| Compound | Space group | System | Theory | Result | observed |
|---|---|---|---|---|---|
| monoclinic GaHf₃N₅ | Pm | - | r2SCAN meta-GGA | average volume per atom 12.8 Å3/atom | - |
| orthorhombic Ca₂Os₂O₇ | Imm2 | - | HSE06 hybrid DFT | calculated VBM–CBM gap 1.58 eV | Ca2Os2O7 (weberite, orthorhombic, Imma): band gap 0.24 eV (20 K, optical reflectance) |
| orthorhombic Na₄CdO₃ | Imm2 | - | r²SCAN+rVV10 | formation energy from the elements -1.36 eV atom⁻¹ | - |
| WSi2 | Pnma | (101) surface | r2SCAN meta-GGA | surface energy 2.51 J/m² | - |
| rhombohedral Sn(OH)Br | R3̄ | - | r²SCAN+rVV10 | formation energy from the elements -1.03 eV atom⁻¹ | - |
| HfZr2C | R-3m | - | r2SCAN meta-GGA | formation energy from the elements -0.54 eV atom⁻¹ | - |
| (112̄0)-oriented trigonal AlSi₃C₃N surface | P3m1 | - | r2SCAN meta-GGA | surface energy 2.78 J/m² | - |
| tetragonal TiMnH | P4/nmm | double counting: fixed, bands: r2scan, kelvin: 600 | r²SCAN+DMFT at 600 K with a fixed double counting, paramagnetic | charge gap of the paramagnetic DMFT solution 0.0 eV; largest long-lived local moment of the paramagnet along a single axis from dynamical mean-field theory 0.87 μB; largest unscreened (instantaneous) local moment along one axis within DMFT 2.30 μB | - |
| Pt3GeSe5 | Pnma | - | r²SCAN+rVV10 | theoretical density 9.04 g/cc; energy above the convex hull of competing phases 97 meV atom⁻¹; cohesive energy E_c 4.40 eV atom⁻¹ | - |
| Be2AlPN4 | I-4 | - | r2SCAN meta-GGA | formation energy from the elements -1.27 eV atom⁻¹ | - |
| triclinic Y₃TiO₆ | P1 | - | r²SCAN+U | average volume per atom 13.5 Å3/atom | - |
| V2MoSe6 | P-31m | - | r²SCAN+rVV10 | maximum local magnetic moment 1.16 μB; μ_0M 0.00 T; magnitude of the spin polarization at the Fermi level 0.00 % | - |